Calculated properties

formula, symmetry, functional, remark, calculated energy gap [eV], experiment
α-SnS, -, evGW0@r²SCAN, doubtful: the result may owe much to the strain of another method's geometry, 1.35, "band gap 1.01 eV (powder, diffuse reflectance spectroscopy)"
CaPdAuP₂, I4̄m2, hybrid DFT (HSE06), -, 0.00, -